Calculated properties

| formula | space group | theory | volume [Å³ per atom] | experiment |
|---|---|---|---|---|
| AgLiO4Pu | Imma | r2SCAN | 14 | - |
| LiAuBr4 | P21/c | r2SCAN+rVV10 | 26 | - |
| Ca5Ag3 | I4/mcm | r2SCAN | 30 | volume = 30.32 Å³/atom (diffraction) |
| Cr2CoPd9 | P4/mmm | r2SCAN | 15 | - |
| Ga2MnZn6 | C2/m | r2SCAN | 15 | - |
| Cr2NiPd8 | C2/m | r2SCAN | 14 | - |
| europium thiosilicate | P21 | r2SCAN | 24 | Eu2SiS4 (P21/m): volume = 23.93 Å³/atom (100 K, diffraction) |
| Nb2SbTa | Ama2 | r2SCAN | 18 | - |
| AmBaCl6 | R-3 | r2SCAN+rVV10 | 32 | - |
| CsH6N2Te | C2/c | r2SCAN+rVV10 | 15 | - |
| InMoO4 | P-3m1 | r2SCAN+U | 18 | - |
| AgBa2Bi4Zn3 | P-4m2 | r2SCAN+rVV10 | 28 | - |
| CdCl6GeSr | P42nm | r2SCAN+rVV10 | 28 | - |
| Cl2F4K2Se | I4/mmm | r2SCAN | 20 | - |
| Ca3Hf2N6Pu | C2/m | r2SCAN | 14 | - |
| BaLaAgSe3 | Pnma | r2SCAN+rVV10 | 28 | - |
| Te3Ti2 | R-3c | r2SCAN+rVV10 | 26 | - |
| Au2Hf3Zn4 | C2/m | r2SCAN | 17 | - |
| As4Co6Ni | P-6m2 | r2SCAN | 12 | - |
| Ba3EuI8 | I4/mmm | r2SCAN+rVV10 | 45 | - |
| CmAsS | P21/m | r2SCAN | 22 | - |
| C11H10N2O5S | P-1 | r2SCAN+rVV10 | 10 | - |
| MgSe8Zr4 | C2/m | r2SCAN | 25 | - |
| AgCoSe2 | C2/m | r2SCAN | 20 | - |